rock-salt CeSb: theory against experiment

Bulk modulus: calculated: r2SCAN+rVV10 52.3 GPa; r²SCAN 52 GPa | expt.: 71.5 GPa (powder, high-pressure X-ray diffraction)
Band gap: calculated: PBEsol+SOC 0.00 eV; r2SCAN+rVV10 0.00 eV; LDA (VWN) 0.00 eV; HSE06 0.00 eV; r²SCAN 0.00 eV; optPBE-vdW 0.00 eV; PBEsol 0.00 eV; HISS 0.00 eV; LDA 0.00 eV; PBE 0.00 eV | expt.: 0 eV (a metal, no gap)
Net moment: calculated: r²SCAN 0.495 μB/atom; HISS 0.504 μB/atom; r2SCAN+rVV10 0 μB/atom; LDA (VWN) 0.388 μB/atom; PBEsol 0.379 μB/atom; HSE06 0.504 μB/atom; LDA 0.375 μB/atom; optPBE-vdW 0.411 μB/atom; PBEsol+SOC 0.348 μB/atom; PBE 0.389 μB/atom | expt.: 1 μB (saturation moment per atom, field-aligned paramagnetic phase above the 1/3 plateau, single crystal, SQUID magnetometry)
Formation energy: calculated: MACE-MPA-0 (machine-learned potential) -1.042 eV/atom; r²SCAN -1.414 eV/atom; PBEsol -0.973 eV/atom; r2SCAN+rVV10 -1.364 eV/atom | expt.: -252 kJ/mol, or -1.306 eV/atom (formation enthalpy, calorimetry); -253 kJ/mol, or -1.31 eV/atom (formation enthalpy, powder, 300 K, calorimetry)
Lattice constant a: calculated: PBEsol 6.263 Å | expt.: 6.42 Å (powder, X-ray diffraction); 6.399 Å (NaCl type); 6.4 Å (NaCl type (B1)); 6.41 Å (rock salt)